| formula | symmetry | case | theory | remark | result | expt. |
|---|---|---|---|---|---|---|
| Bi2O2Se | I4/mmm | cadmium-for-bismuth substitution (Cd_Bi), substitution level 1/10 | r2SCAN | - | a-axis lattice constant 3.878 Å; c-axis lattice parameter 12.41 Å; average distance from the impurity site to the 4 nearest atoms 2.404 Å; volumetric strain based on volume per atom 0.274 % | - |
| PdCu4Zn5 | - | (110) film, about 8 Å thick, with Cd for the outermost Zn | HSE06 | - | workfunction 4.29 eV | - |
| ordered In0.6Al0.4P | C2/m | - | LDA | - | mean atomic volume 18.3 Å³ per atom | - |
| CdI2-type ZrTe2 | - | iron-for-zirconium substitution (Fe_Zr), substitution level 1/9 | HSE06 | doubtful: it includes the strain energy of another functional's geometry | substitution energy 3.33 eV | - |
| ordered Zr0.5Ti0.5Se2 | P2/m | cerium-for-zirconium substitution (Ce_Zr), substitution level 1/4 | PET-OMat-S (machine-learned potential) | doubtful: it includes the strain energy of another functional's geometry | substitution energy -0.18 eV | - |
| CaAgGe2(1 1 0) surface | Pnma | 9.2 Å thin film | r2SCAN | doubtful | mean density of states in a window of roughly ±0.2 eV centred on EF 0.300 states/eV per atom | - |
| Ba2LaCu5S6 | C2/m | chlorine-for-sulfur substitution (Cl_S) (3-fold site), substitution level 1/12 | r2SCAN | - | substitution energy 0.56 eV | - |
| ordered Mg0.5Cd0.5S0.5Se0.5(1 1 0) surface | P4/mmm | 16.3 Å thin film | HISS | doubtful: this k-mesh is coarse for a metal | IP 5.61 eV | - |
| Ta4PdIr11 | Ama2 | two solute atoms far from each other | r2SCAN+SOC | - | mean density of states in a window of roughly ±0.4 eV centred on EF 0.378 states/eV per atom | - |
| BiMnO3(0 0 1) surface | Pnma | 10.8 Å thin film | r2SCAN+rVV10 | doubtful: it includes the strain energy of another functional's geometry | specific surface energy 1.02 J m⁻² | - |
| Zr2Ti5NiSi8 | Pm | neutral Zr vacancy (5-fold site), 32-atom cell, from the pure elements | r2SCAN | - | E_form 3.53 eV | - |
| rock-salt HfN | - | magnesium-for-hafnium substitution (Mg_Hf), substitution level 1/27 | PBEsol | doubtful | substitution energy 1.15 eV | - |
| Pd2Si | P4/nmm | neutral silicon vacancy (V_Si), supercell of 24 atoms | r2SCAN | - | mean density of states in a window of roughly ±0.4 eV centred on EF 0.291 states/eV per atom | - |
| Sc2STe2 | Cm | free-standing 2D crystal, 2 ML | HSE06 | - | calculated energy gap 0.67 eV | - |
| RuAl5 | I4/mcm | platinum-for-ruthenium substitution (Pt_Ru), substitution level 1/8 | r2SCAN | - | mean density of states in a window of roughly ±0.4 eV centred on EF 0.385 states/eV per atom | - |
| RhPdAgIn | F-43m | - | MACE-MPA-0 (machine-learned potential) | - | lowest ω_opt(Γ) (< 0 if imaginary) 120.7 1/cm | - |
| NiAs-type MgTe | - | - | HSE06 | - | calculated maximum gap around the Fermi energy 1.473 eV; calculated E_LUMO − E_HOMO 1.473 eV | MgTe (F-43m): band gap 3.5 eV (quoted in the Experimental column of Table 1) |
| ordered Zr0.5Ti2.5Sn | Pmm2 | - | PET-OMAD-S (machine-learned potential) | - | ΔHf -0.32 eV atom⁻¹ | - |
| CuInSn(1 0 1) surface | P42/mmc | 10.9 Å thin film | r2SCAN | - | workfunction 4.28 eV | - |
| NaBiHf2O6 | R3 | neutral Na-on-Hf antisite (site 2 of 2), 40-atom cell, from the pure elements | HSE06 | doubtful: two programs disagree under PBEsol | E_form 10.89 eV | - |
| Ba2CaMg3 | P4/mmm | - | PBEsol | - | mean density of states in a window of roughly ±0.4 eV centred on EF 0.926 states/eV per atom | - |
| MgRh2PtB | P4/mmm | C substituting for B, 1 in 8 | r2SCAN+SOC | - | mean density of states in a window of roughly ±0.4 eV centred on EF 0.576 states/eV per atom | - |
| LaZnGa3 | P21/m | (001) surface, 11.4 Å film | r2SCAN | - | mean density of states in a window of roughly ±0.2 eV centred on EF 0.354 states/eV per atom | - |
| LaScNi10 | Pmmm | neutral carbon at an interstitial site (C_i), 24-atom supercell, elemental reference states | PET-OMat-S (machine-learned potential) | - | E_form 1.24 eV | - |
| Sc6ZnTe2(10-10) surface | P-62m | 13.3 Å thin film | r2SCAN | - | mean density of states in a window of roughly ±0.2 eV centred on EF 1.108 states/eV per atom | - |
| YSc3Al4 | Im-3m | - | r2SCAN | - | bulk elastic modulus 75 GPa | - |
| CsCl-type TiCo | - | - | r2SCAN | - | mean density of states in a window of roughly ±0.4 eV centred on EF 0.641 states/eV per atom; spin polarization near the Fermi level 63.45 %; maximum atom-resolved spin moment 1.389 μB | - |
| rock-salt ZnO(1 1 0) surface | Fm-3m | 9.1 Å thin film | r2SCAN | - | E_vac − E_CBM 4.83 eV | ZnO (P63mc): electron affinity 4.5 eV |
| NbW3Mo6(0 1 0) surface | P21/m | 8.9 Å thin film | PBEsol | - | workfunction 4.71 eV | - |
| K2NiF4-type Ca2SiO4 | - | sulfur-for-oxygen substitution (S_O) (next to 2 Si), substitution level 1/20 | HSE06 | - | calculated maximum gap around the Fermi energy 5.318 eV; calculated E_LUMO − E_HOMO 5.318 eV | - |
| In6Ga12As3Bi2Sb13 | P31m | middle pair | PBEsol+D3(BJ) | doubtful: it includes the strain energy of another functional's geometry | pair interaction energy (negative = attractive) -0.044 eV | - |
| GaAl2AsSb2 | Cm | (010) surface, 6.4 Å film | HSEsol | - | IP 5.38 eV | - |